* Fe2PCl (#115): DFT-PBEsol net spin moment 1.05 Bohr magnetons per atom
* ZrTaNb2N4 (P3m1): DFT (r2SCAN) (remark: doubtful: it includes the strain energy of another functional's geometry) formation enthalpy -1.42 eV per atom
* gamma-germanium nitride (#227): hybrid DFT (HSE06) theoretical minimum direct band gap 3.485 eV
* rock-salt RbCl (Fm-3m), on the lattice of KCl: MACE-MPA-0 (machine-learned potential) (remark: without LO-TO splitting) highest-frequency Γ mode without LO–TO splitting 132 1/cm; vs measured: RbCl (Fm-3m): highest zone-centre phonon = 118 cm⁻¹ (film, far-infrared transmission)